famatinite InGa3As4, at 1.5 gigapascals
functional: DFT (PBEsol)
atomic volume: 23 Å^3/atom

MgTe (Fm-3m)
functional: DFT (r2SCAN)
atomic volume: 26 Å^3/atom
expt.: MgTe (P63mc): volume 32.42 Å³/atom (diffraction)

TiMo3S5Te3 (P3m1)
functional: HSE06+D3(BJ)
atomic volume: 19 Å^3/atom

Cu1 In2 Pd1 (Fm-3m)
functional: HSE12s
atomic volume: 17 Å^3/atom

Ir2 Nb2 Sr1 (I4/mmm)
functional: DFT (LDA)
atomic volume: 20 Å^3/atom

Al1 Ba1 Ga1 Po4 (I222)
functional: HISS
atomic volume: 38 Å^3/atom

S2 Ta3 (I4/mmm)
functional: r2SCAN+rVV10
atomic volume: 17 Å^3/atom
expt.: S2 Ta3 (Aem2): volume 18.05 Å³/atom (diffraction)

As1 Ga1 In1 Sb1 (R3m)
functional: r2SCAN+D3(BJ)
atomic volume: 28 Å^3/atom